Hf2ZrNbN4 (P3m1), at 5 GPa
functional: RPBE
density of states within about 0.2 eV of the Fermi energy: 0.463 states/eV per atom

La2CoVO6 (P4/mmm)
functional: DFT-PBEsol
average volume per atom: 11.2 Å^3/atom

ZrPCl (P3m1), +1.2% biaxial strain in the (0001) plane
functional: r2SCAN+rVV10
average volume per atom: 24.3 Å^3/atom

Li6NBi (P-6m2)
functional: SCAN
remark: doubtful: it includes the strain energy of another functional's geometry
formation energy from the elements: -0.30 eV per atom

BaB6 (Pm-3m)
functional: PET-OMat-S (machine-learned potential)
formation energy from the elements: -0.40 eV per atom
observed: formation enthalpy = -79.6 kcal/mol (298 K)

ZrWC2 (zirconium tungsten carbide) (Pmm2), -2% uniaxial strain along [001]
functional: WC
density of states within about 0.2 eV of the Fermi energy: 0.739 states/eV per atom
⟨v_F⟩: 3.005 10⁵ m/s

hcp Ir (P63/mmc), +1% biaxial strain in the (0001) plane
functional: DFT-r2SCAN
average volume per atom: 14.5 Å^3/atom
observed: unstrained Ir (Fm-3m): volume = 14.15 Å³/atom (diffraction)

Au3Cu (Pm-3m), +1.5% biaxial strain in the (001) plane, other dimensions held
functional: DFT-PBEsol
⟨v_F⟩: 8.842 10⁵ m/s

WMoS2Te2 (P3m1), +0.75% biaxial strain in the (0001) plane
functional: SevenNet-0+D3(BJ) (machine-learned potential)
E_strained − E_unstrained: 1.272 meV/atom
mean biaxial stress (tension positive): 1.318 GPa

3R-AgNiO2 (R-3m), -0.8% uniaxial strain along [11-20]
functional: DFT-PBE
mean transverse normal strain: 0.308 %

Pt3Ni3GeSi2 (P-6)
functional: DFT-PBE
theoretical band gap: 0.00 eV

Pb2SO5 (C2/m)
functional: DFT-PBE
average volume per atom: 16.6 Å^3/atom
observed: volume = 15.39 Å³/atom (diffraction)

tetragonal Sr2MgWO6, +2% biaxial strain in the (001) plane, other dimensions held
functional: DFT-PBE
remark: without LO-TO splitting
highest optical phonon frequency at Γ: 785 cm^-1
observed: unstrained Sr2MgWO6 (I4/m): highest zone-centre phonon = 857 cm⁻¹ (powder, Raman)

Pt3Ni5Si4 (P3m1)
functional: DFT-PBEsol
average volume per atom: 12.3 Å^3/atom

CuGaSi (P4/nmm), -1.5% biaxial strain in the (001) plane
functional: DFT-PBE
remark: doubtful
E_strained − E_unstrained: 1.305 meV/atom

CrNiAs (P-62m), -3.6% biaxial strain in the (0001) plane
functional: LAK
density of states within about 0.2 eV of the Fermi energy: 0.291 states/eV per atom
DOS spin polarization near E_F: -0.04 %
largest atomic spin magnetic moment: 3.351 Bohr magnetons
observed: unstrained CrNiAs (P-62m): ordered moment = 1.25 μB (powder, for Cr, neutron diffraction)

Co2NiSi6 (P-3m1), +2.4% uniaxial strain along [0001], other dimensions held
functional: DFT-PBE
average nearest-neighbor distance ⟨d_NN⟩: 2.334 Å
distance from silicon to the closest atom in its first coordination shell: 2.322 Å
longest Si bond length in the first coordination shell: 2.719 Å

Al-Cu compound AlCu (P-1)
functional: DFT-r2SCAN
longest Cu bond length in the first coordination shell: 2.750 Å

BaSiN2 (P-6m2), on the lattice of PbSiN2
functional: optB88-vdW
density of states within about 0.2 eV of the Fermi energy: 0.615 states/eV per atom
⟨v_F⟩: 4.283 10⁵ m/s

PdCoOSe (R3m)
functional: DFT-PBE
unit cell dimension a: 3.174 Å
c-axis lattice parameter: 20.00 Å
crystal density: 7.431 g/cm3
average nearest-neighbor distance ⟨d_NN⟩: 2.086 Å

HoB2 (holmium boride) (P6/mmm), -1% biaxial strain in the (0001) plane
functional: DFT (LDA)
⟨v_F⟩: 0.549 10⁵ m/s
largest atomic spin magnetic moment: 4.045 Bohr magnetons

YSc2N3 (yttrium scandium nitride) (P-3m1)
functional: PET-OMAD-S (machine-learned potential)
VRH shear modulus G: 145.6 GPa
Hill-averaged Young's modulus: 346.8 GPa
elastic stiffness coefficient c11: 376.0 GPa
elastic stiffness coefficient c12: 94.66 GPa
elastic stiffness coefficient c13: 87.74 GPa
elastic stiffness coefficient c33: 388.9 GPa

VTiGe2 (vanadium titanium germanide) (Cmmm)
functional: vdW-DF-C09
average volume per atom: 15.0 Å^3/atom

In2PAs (P-4m2)
functional: DFT-PBE
average volume per atom: 28.0 Å^3/atom

SnBr2 (P-3m1)
functional: rev-vdW-DF2
crystal density: 4.536 g/cm3
average nearest-neighbor distance ⟨d_NN⟩: 3.013 Å
unit cell dimension a: 4.322 Å
c-axis lattice parameter: 6.304 Å
mean distance between the tin site and the 6 closest atoms: 3.013 Å
observed: SnBr2 (Pnma): density = 4.923 g/cm³

rock-salt CaSe (Fm-3m)
functional: HSE06@PBE
theoretical band gap: 3.20 eV
observed: band gap = 3.85 eV (NaCl type, single crystal, 2 K, indirect, X conduction band to Gamma valence band)

BiP3Se2Te4 (Imm2), at 4 GPa
functional: DFT-r2SCAN
longest Se bond length in the first coordination shell: 3.126 Å
(V − V_0)/V_0: -7.789 %

Hf3ZrTa2N6 (C2), +2.4% uniaxial strain along [001], other dimensions held
functional: PET-OMAD-S (machine-learned potential)
E_strained − E_unstrained: 8.083 meV/atom
uniaxial stress (tension positive): 9.502 GPa

Bi2Te3 (bismuth telluride) (R-3m)
functional: GFN1-xTB (tight binding)
elastic stiffness coefficient c44: 33.37 GPa
Poisson's ratio ν_H in the Hill approximation: 0.367
observed: C44 = 27.38 GPa (single crystal, 300 K)

RbCsMg2F6 (rubidium cesium magnesium fluoride) (P4/mmm)
functional: PET-MAD-S 1.6 (machine-learned potential)
elastic stiffness coefficient c44: 52.13 GPa
Poisson's ratio ν_H in the Hill approximation: 0.248
longitudinal acoustic velocity (polycrystalline average): 5.451 km s⁻¹
polycrystalline transverse sound velocity: 3.154 km s⁻¹
θ_D from elastic constants: 431.7 K

cubic WO3
functional: DFT-PBE
remark: without LO-TO splitting
highest optical phonon frequency at Γ: 555 cm^-1

WO2 (tungsten oxide) (P21/c)
functional: DFT-PBE
remark: without LO-TO splitting
highest optical phonon frequency at Γ: 695 cm^-1